Computed values

According to r2SCAN+D3(BJ), brucite MgH₂O₂ in P3̄m1 (under an applied pressure of 3 GPa) has a volume of 7 Å³/atom. Measurements on MgH2O2 (P-3m1) at ambient pressure find a volume of 8.20 Å³/atom (diffraction).
At the PET-OMat-S (machine-learned potential) level, GaAlP2 in P-4m2 shows a volume of 21 Å³/atom.
According to DFT-PBEsol, C15 Rh₂La has a volume of 18 Å³/atom. When it is measured, the volume is 18.49 Å³/atom (diffraction).
At the DFT-PBE level, 3C-gallium phosphide ((001) biaxial strain, ε = -1.5%) shows a volume of 21 Å³/atom. In the lab, unstrained GaP (F-43m) shows a volume of 20.24 Å³/atom (diffraction).
According to r2SCAN+D3(BJ), rock-salt lithium chloride (under an applied pressure of 7.5 GPa) has a volume of 14 Å³/atom. In experiments on LiCl (Fm-3m) at ambient pressure, the volume is 17.00 Å³/atom (diffraction).
According to DFT-PBE, wurtzite aluminum nitride (under uniaxial strain of +1% in the [112̄0] direction) has a volume of 11 Å³/atom. Experimentally, unstrained AlN (P63mc) has a volume of 10.43 Å³/atom (diffraction).
At the PET-OMat-S (machine-learned potential) level, rhombohedral Ba₂NH (barium nitride hydride) in R3̄m ((0001) biaxial strain, ε = +1%) shows a volume of 25 Å³/atom. As measured, unstrained Ba2NH (R-3m) has a volume of 23.97 Å³/atom (293 K, diffraction).
At the DFT-PBEsol level, Li3Sb in Fm-3m (-1.6% biaxial strain in the (001) plane) shows a volume of 17 Å³/atom. In experiments on unstrained Li3Sb (Fm-3m), the volume is 17.64 Å³/atom (diffraction).
At the DFT-r2SCAN level, NiAs-type lanthanum monoiodide shows a volume of 34 Å³/atom. As measured, LaI (P63/mmc) has a volume of 32.46 Å³/atom (diffraction).
According to DFT-PBEsol, Hf2TiB6 in R-3m has a volume of 9 Å³/atom.
According to DFT-PBEsol, zinc-blende ZnO (under uniaxial strain of -3% in the [111] direction) has a volume of 12 Å³/atom. As measured, unstrained ZnO (P63mc) has a volume of 11.80 Å³/atom (diffraction).
At the PW91 level, orthorhombic MgZnSSe in Pmm2 ((010) biaxial strain, ε = +0.8%) shows a volume of 24 Å³/atom.
At the MS2 level, tetragonal Sn₂GeSi in P4̄m2 (under uniaxial strain of +3% in the [001] direction) shows a volume of 28 Å³/atom.
According to DFT-PBE, CoCuAl2 in Fm-3m has a volume of 12 Å³/atom.
According to MS2, antifluorite Rb2Se in Fm-3m (-0.75% biaxial strain in the (001) plane) has a volume of 43 Å³/atom. In the lab, unstrained Rb2Se (Fm-3m) shows a volume of 42.97 Å³/atom (diffraction).
At the DFT-PBEsol level, rhombohedral TiTaC in R3m shows a volume of 13 Å³/atom.
According to r2SCAN+D4, zinc-blende CdTe in F-43m (-1.5% biaxial strain in the (110) plane) has a volume of 34 Å³/atom. Experiment gives unstrained CdTe (F-43m) a volume of 34.01 Å³/atom (diffraction).
At the WC level, Hg4Se3S in P-43m shows a volume of 29 Å³/atom.
At the DFT-PBEsol level, hexagonal LaPd₂ in P6/mmm shows a volume of 22 Å³/atom.
At the DFT (LDA) level, zinc-blende germanium carbide in F4̄3m shows a volume of 12 Å³/atom.
At the PET-OMat-S (machine-learned potential) level, LiCu2Ge in Fm-3m shows a volume of 13 Å³/atom. In experiments on LiCu2Ge (Fm-3m), the volume is 12.78 Å³/atom (diffraction).
At the SevenNet-l3i5 (machine-learned potential) level, alpha-Sn in Fd-3m (+2.4% biaxial strain in the (111) plane) shows a volume of 37 Å³/atom. In the lab, unstrained Sn (Fd-3m) shows a volume of 34.19 Å³/atom (diffraction).
According to PET-MAD-S 1.6 (machine-learned potential), zinc-blende aluminum arsenide in F4̄3m ((111) biaxial strain, ε = +1.6%) has a volume of 23 Å³/atom. In the lab, unstrained AlAs (F-43m) shows a volume of 22.67 Å³/atom (diffraction).
According to DFT-r2SCAN, C54-titanium disilicide (under uniaxial strain of +0.75% in the [010] direction) has a volume of 14 Å³/atom. Experiment gives unstrained TiSi2 (Fddd) a volume of 14.14 Å³/atom (diffraction).